Simulation summary

crystal & space group & system & functional & remark & result & measured \\
\hline
SrPdCd₂ & #63 & (130) surface & r²SCAN & - & electron work function 3.35 eV & - \\
Ti₃ZnN & #63 & point defect V(N)[0], μ_N at the N-rich limit & r²SCAN & - & E_form 5.09 eV & - \\
Cu2Al2Se3S & C2 & As on Se's site & the study of a defect in HSE06 (with r2SCAN's lattice and size correction) & - & acceptor transition level of the defect above the valence band maximum (HSE06) 0.83 eV; depth of the deepest CTL from the closest band edge (HSE06 hybrid functional) 0.83 eV & - \\
La2GaN & Cmcm & (110) surface & r²SCAN & - & surface formation energy 0.85 J/m² & - \\
EuZn₅ & #191 & - & r2SCAN+rVV10 & - & ΔE_f -0.29 eV atom⁻¹ & - \\
CoPd₇Si₈ & #2 & - & r²SCAN & - & cell volume per atom 14.3 Å3/atom & - \\
vanadium arsenide & #194 & - & r2SCAN+rVV10 & - & calculated band gap 0.00 eV & VAs (Pnma): band gap = 0 eV (metallic, no gap) \\
Ni2ZrSn & Fm-3m & - & r²SCAN & - & ΔE_f -0.49 eV atom⁻¹ & - \\
Mg2HgZnSe4 & I-42m & (102) surface & r2SCAN+rVV10 & - & VBM depth below vacuum 6.14 eV & - \\
ScIn₂₈Ga₃O₄₈ & #2 & (1-11) surface & r²SCAN & - & surface formation energy 1.02 J/m² & - \\
tungsten hexaazide & #147 & point defect Ruᵢ & the study of a defect (r2SCAN+rVV10, against HSE06's band edges) & - & E_f(defect) at E_F = (E_V + E_C)/2 for the most favorable chemical potentials 0.57 eV; interstitial formation energy at mid-gap (elemental reference) 0.57 eV & - \\
Cd₄GeSe₆ & #9 & (110) surface & r2SCAN+rVV10 & - & surface formation energy 0.48 J/m² & - \\
Hg2GeSe4 & I-4 & - & r²SCAN & with most of the surface rearranged & weighted surface energy of the Wulff shape 0.32 J/m²; particle flatness (Wulff model) 1.29; elongation of the Wulff shape 1; equilibrium morphology sphericity 0.939; energy of formation for a particle 5 nanometres in size -0.224 eV atom⁻¹ & - \\
zirconium dodecaboride & #225 & (111) surface & r2SCAN+rVV10 & - & surface formation energy 3.26 J/m² & - \\
Zr3CAs & Cmcm & - & r²SCAN & - & cell volume per atom 17.3 Å3/atom & - \\
Ti₃W & #11 & - & r²SCAN & - & magnetization M 0.00 μ_B/atom & - \\
SrCdGeS₄ & #40 & - & r²SCAN & - & calculated band gap 2.71 eV & band gap = 2.6 eV (powder) \\
Gd₂GeB₂O₈ & #60 & - & r²SCAN & - & ΔE_f -2.97 eV atom⁻¹ & - \\
double perovskite strontium yttrium ruthenate & - & - & r²SCAN & - & calculated band gap 1.10 eV & - \\
BeCdSn₂P₄ & #82 & (110) surface & r²SCAN & - & surface formation energy 0.81 J/m² & - \\
Fe₃Rh₃Ge₂ & #47 & - & r²SCAN & - & K_0 199 GPa & - \\
monoclinic zirconium molybdate & #15 & - & HSE06 & - & calculated band gap 4.40 eV & - \\
WCr₂ & #139 & (102) surface & r²SCAN & - & surface formation energy 3.17 J/m² & - \\
CdAlBiTe & #160 & (11-20) surface & the study of adsorption in HSE06+D4 (starting from r2SCAN's structures) & - & adsorption energy ΔE_H calculated with HSE06+D4 0.39 eV & - \\